Measurements on YTaO4 (P2/c) find a volume of 12.25 Å³/atom (diffraction). Within PBEsol, M-type yttrium orthotantalate is found to have a volume of 12.1 Å³ per atom.
Within GAM, HfZr5Ga3N3 (Cm, no. 8) is found to have a volume of 16.2 Å³ per atom.
Within LDA, In4Se3S (Cm) is found to have a volume of 27.1 Å³ per atom.
Within SevenNet-l3i5 (machine-learned potential), BaRhCl6 (R-3m, no. 166) is found to have a volume of 26.9 Å³ per atom.